First-principles data

Mn2GaAl2Ge (P4mm, #99) (+1.6% biaxial strain in the (001) plane) was studied in MACE-MPA-0 (machine-learned potential), where its average volume per atom equals 15.3 Å³ per atom. GdPtHgMg (F-43m) (at 1.5 GPa) was studied in MACE-MPA-0 (machine-learned potential), where its average volume per atom equals 21.0 Å³ per atom. Within MACE-MPA-0 (machine-learned potential), FeCr2S2Se2 (C2/m, #12) (+1.6% biaxial strain in the (001) plane) is found to have an average volume per atom of 18.2 Å³ per atom. Within r2SCAN, Ga2Al2AsSb3 (Pm, #6) is found to have an average volume per atom of 27.5 Å³ per atom. Within PBEsol, KLaZr2O6 (Pmm2, #25) (at 4 GPa) is found to have an average volume per atom of 13.6 Å³ per atom. zinc-blende cadmium selenide was studied in PBEsol, where its average volume per atom equals 28.2 Å³ per atom. Experimentally, CdSe (P63mc) has a volume of 28.05 Å³/atom (diffraction). Within MACE-MPA-0 (machine-learned potential), RuNbO4 (Cmmm) (+2.4% biaxial strain in the (100) plane) is found to have an average volume per atom of 12.0 Å³ per atom. Within r2SCAN, W3MoGeSi7 (Amm2) (-3% biaxial strain in the (010) plane) is found to have an average volume per atom of 13.0 Å³ per atom.